DFT results

Calculations on the (10-10) surface of CoNi2Si6 [P-3m1] (13.0 Å film) with GGA-PBEsol yield a mean distance to the nearest neighbour of 2.280 Å, a distance between the film's outermost nuclei of 11.93 Å and a shortest distance between two atoms of 2.218 Å.

Calculations on the (010) facet of SiO$_{2}$ (silica) [No. 33] (14.3 Å thick film) with HSE06@PBE yield a calculated smallest direct gap of 5.652 eV. In experiments on bulk SiO2 (P42/mnm), the optical gap is 8.75 eV (single crystal, 290 K, optical absorption threshold).

Calculations on zircon-type BTaO$_{4}$(100) (9.3 Å thick film) with PET-MAD-S 1.6 (machine-learned potential) yield a surface energy of 1.47 J/m².

Calculations on a two-dimensional (2D) nanosheet of Cu$_{2}$SO$_{4}$ (copper(I) sulfate) [No. 70] (3L) with rVV10 yield a hole mass (harmonic mean over directions) of 6.144 m_e.

With GGA-PBEsol, we obtain for a sheet of HfSSe [C2/m] (1 layer) (remark: doubtful: it includes the strain energy of another functional's geometry) a formation energy of -1.45 eV per atom.

With PBE+D3(BJ), we obtain for the (11-20) surface of NaSbSeTe [R3m] (8.4 Å film) an electron affinity of 3.49 eV.

With r²SCAN, we obtain for neutral $\mathrm{V_{Si}}$ (6-fold site) in PdNi$_{3}$Ge$_{2}$Si$_{2}$ [No. 6] (32-atom supercell) a density of states within about 0.4 eV of the Fermi level of 0.293 states/eV per atom.

With optB88-vdW, we obtain for 1T-TaSe2 [P-3m1] a formation energy of -0.83 eV per atom.

Calculations on ordered Mg$_{0.5}$Cd$_{0.5}$S(11$\bar{2}$0) [No. 160] (8.1 Å thick film) with DFT-LDA (remark: doubtful: it includes the strain energy of another functional's geometry) yield a surface energy of 0.63 J/m².

Calculations on Ca$_{3}$In$_{2}$As$_{4}$(001) [No. 58] (8.7 Å thick film) with GGA-PBE yield an electron affinity of 3.60 eV.

With GGA-PBEsol, we obtain for alpha-cristobalite germanium dioxide(001) (5.4 Å thick film) a surface energy of 1.57 J/m².

Calculations on BiCl$_{3}$ (bismuth chloride) [No. 221] with PET-MAD-S 1.6 (machine-learned potential) yield a volume of 39.4 Å³ per atom. When BiCl3 (Pna21) is measured, the volume is 27.58 Å³/atom (diffraction).

With MACE-MPA-0 (machine-learned potential), we obtain for $\mathrm{In_{Si}}$ in α-diplatinum silicide (1 out of 8) (remark: doubtful) a substitution energy of 1.80 eV.

With Stillinger-Weber (force field), we obtain for ordered CdSe$_{0.125}$S$_{0.125}$Te$_{0.75}$ [No. 8] a transverse speed of sound in a polycrystal of 1.978 km/s and an elastic Debye temperature of 207.1 K.

Calculations on Fe$_{7}$Co [No. 229] with GGA-PBE yield a density of states within about 0.4 eV of the Fermi level of 0.778 states/eV per atom, a spin polarisation near the Fermi level of 11.67 % and a largest spin moment on one atom of 2.447 μB.

Calculations on FeCoNi [No. 156] with GGA-PBEsol yield a volume of 10.7 Å³ per atom.

With GGA-PBE, we obtain for Ni$_{2}$MnGa [No. 139] a magnetic moment of 1.01 μB per atom. In experiments on Ni2MnGa (martensite), the saturation moment per atom is 1 μB (approximate, read from composition map).

With HSE, we obtain for BiSbScFeO$_{6}$ [No. 146] (remark: doubtful: it includes the strain energy of another functional's geometry) an energy of mixing from Bi2ScFeO6 and Sb2ScFeO6 in the R3 structure of 15.34 meV/atom.

With GGA-PBEsol, we obtain for TiNb$_{4}$AlC$_{2}$(11$\bar{2}$0) [No. 187] (6.1 Å thick film) a density of states within about 0.2 eV of the Fermi level of 0.918 states/eV per atom.

With RPBE, we obtain for $\mathrm{Pb_{Li}}$ in RbLiO [No. 194] (1 out of 8) (remark: doubtful: it includes the strain energy of another functional's geometry) a substitution energy of 2.42 eV.

Calculations on Ti$_{2}$VCN$_{2}$(010) [No. 71] (4.2 Å thick film) with DFT-LDA (remark: doubtful: it includes the strain energy of another functional's geometry) yield a surface energy of 1.97 J/m².

Calculations on the (111) surface of Cd [Fm-3m] (22.7 Å film) with PW91 yield a work function of 3.98 eV. In experiments on Cd (hexagonal close-packed, P63/mmc), the work function is 4.07 eV (photoelectric).

Calculations on NaCdSb [No. 62] with r²SCAN yield a lattice constant a of 7.992 Å, a lattice constant b of 4.746 Å, a lattice constant c of 8.522 Å, a density of 5.285 g/cm³, a mean distance to the nearest neighbour of 2.997 Å and a shortest distance between two atoms of 2.890 Å.

Calculations on neutral $\mathrm{V_{Ge}}$ (site 5 of 5) in SnGe$_{5}$ [No. 156] (Ge-rich environment, 24 atoms per supercell) with DFT-LDA (remark: doubtful: it includes the strain energy of another functional's geometry) yield a formation energy of 1.51 eV.

With BLYP, we obtain for Cd6SeSTe4 [P3, No. 143] a volume of 35.6 Å³ per atom.

Calculations on ordered In$_{0.5}$Ga$_{0.5}$AlO$_{3}$ [No. 8] with r2SCAN+D4 yield a calculated widest gap near the Fermi level of 3.115 eV and a calculated gap between filled and empty levels of 3.115 eV.

With r2SCAN+D3(BJ), we obtain for Se$_{3}$S$_{5}$ [No. 8] a density of states within about 0.4 eV of the Fermi level of 0.422 states/eV per atom.

Calculations on Zn$_{2}$Ni$_{2}$TiSiO$_{8}$ [No. 44] with HSE yield a largest spin moment on one atom of 1.694 μB.

With PBE+D3, we obtain for the (101) facet of CuO (cupric oxide) [No. 131] (5.1 Å thick film) (remark: doubtful: it includes the strain energy of another functional's geometry) a surface energy of 0.81 J/m².

With GGA-PBEsol, we obtain for B2 TiRu [No. 221] a density of states within about 0.4 eV of the Fermi level of 0.290 states/eV per atom.

Calculations on In$_{2}$CS [No. 156] with GGA-PBEsol yield a lattice constant a of 3.785 Å and a lattice constant c of 6.615 Å.

Calculations on IrPtAl$_{2}$(110) [No. 123] (8.2 Å thick film) with GGA-PBE yield a calculated band gap of 0.00 eV.